Computed values

In the lab, Ni3Sn4 (C2/m) shows a volume of 17.86 Å³/atom (diffraction).
Task: estimate the BLYP result for Ni3Sn4 (C2/m).
Answer: volume 19.7 Å³ per atom

Task: estimate the DFT-LDA result for B20 RuGe (P2₁3, #198).
Answer: volume 13.8 Å³ per atom